DFT results

- Hf₂ZrTiO₈ (space group P4̄2m, No. 111): r2SCAN calculated direct band gap 3.886 eV
- TlPbBr₃ (space group I4/mcm, No. 140): LAK calculated direct band gap 2.636 eV
- MgNa2SnS4 (space group P-42m), on the lattice of MgAg2SnS4: LDA calculated direct band gap 1.732 eV
- BeCd₅Te₆ (space group P3m1, No. 156): TASK calculated direct band gap 2.091 eV
- Sr2BiSbO4BrCl (space group Pm), at 8 GPa: HSE06 calculated direct band gap 4.785 eV
- C₆H₆N₂O₅ (space group P2₁/c, No. 14), at 4 GPa: HSE06+D3 calculated direct band gap 4.271 eV
- β-MnO2 (space group P42/mnm): HSE06 calculated direct band gap 1.808 eV, maximum site-projected spin moment 2.527 Bohr magnetons [measured: band gap = 0.26 eV (β), ordered moment = 2.34 μB (for Mn)]
- ZnAl₂Se₄ (space group R3̄m, No. 166), +2% biaxial strain parallel to (0001): HSE06+D3 calculated direct band gap 2.008 eV, direction-averaged hole mass mh (harmonic mean) 0.706 m0, strain energy 7.202 meV atom⁻¹, ⟨σ∥⟩ (tension positive) 2.444 GPa [measured: unstrained ZnAl2Se4 (I-4): band gap = 3.68 eV (single crystal, 10 K, direct, from A exciton series limit, E||c, excitonic reflection spectra)]